Compound	Space group	System	experiment	Method	Remark	Volume [Å³ per atom]
WGeSi	Cmcm, No. 63	-	-	MACE-MPA-0 (machine-learned potential)	-	14
Sr2Hg2CTe	P-6, No. 174	-	-	PBE+D4	-	27
SbNb2AsO10	Pm, No. 6	+2.4% biaxial strain parallel to (001)	-	PET-OMAD-S (machine-learned potential)	-	14
Sn3Ge5	P3m1, No. 156	ε_[1-100] = +1%, uniaxial	-	PET-OMat-S+D3(BJ) (machine-learned potential)	-	28
Ag4In2SnSb	Pmm2	at 3 GPa	-	MACE-MPA-0 (machine-learned potential)	-	21
Pt	Fm-3m	-	volume 15.09 Å³/atom (diffraction)	WC	-	15
WMoO6	Cmm2, No. 35	Cmm2 configuration 2 as starting geometry	-	SCAN	-	14
Mg2Hg3SeTe4	Imm2, No. 44	-	-	r2SCAN	-	34
rutile TiO2	P42/mnm	+0.75% uniaxial strain along [001]	unstrained TiO2 (P42/mnm): volume 10.41 Å³/atom (diffraction)	PBEsol	-	10
AgGaSSe	C2, No. 5	ordered variant in C2	-	PBE	-	24
Fe3Si	Fm-3m, No. 225	pressure: 10 GPa	Fe3Si (Fm-3m) at ambient pressure: volume 11.24 Å³/atom (diffraction)	r2SCAN	doubtful	11
HfZrCN	P2/m, No. 10	ε_[001] = -1.5%, uniaxial	-	rev-vdW-DF2	-	12
SnWS5	I4mm, No. 107	-	-	PBEsol	-	30
Mn4Co4CN	P4/mmm, No. 123	-	-	r2SCAN	doubtful	11
In2GaPSb2	I-4m2	-	-	PET-OMAD-S (machine-learned potential)	-	29
H2NiO2	P-3m1, No. 164	-	volume 7.80 Å³/atom (293 K, diffraction)	LDA+U	-	7
half-Heusler TiCoSb	-	+1.2% biaxial strain parallel to (111)	-	PET-OMat-S (machine-learned potential)	-	17
GaAs	P6_3/mmc, No. 194	-	GaAs (F-43m): volume 22.59 Å³/atom (diffraction)	r2SCAN	-	19
BaCu3O4	Cmmm, No. 65	-	volume 14.97 Å³/atom (diffraction)	SevenNet-l3i5 (machine-learned potential)	-	16
CuI-V	-	-	CuI (F-43m): volume 29.08 Å³/atom (diffraction)	LDA	-	24
Mn3TeO6	R-3, No. 148	+1% biaxial strain parallel to (0001)	unstrained Mn3TeO6 (R-3): volume 12.11 Å³/atom (293 K, diffraction)	PBE	not the ground state	13
TiSi	F-43m, No. 216	pressure: 12 GPa	-	PBEsol	-	20
NbAs	I4_1md, No. 109	-1% biaxial strain parallel to (110)	unstrained NbAs (I41md): volume 17.39 Å³/atom (diffraction)	PW91	-	17
AgAuBr2	R-3m, No. 166	-	-	PBEsol	-	23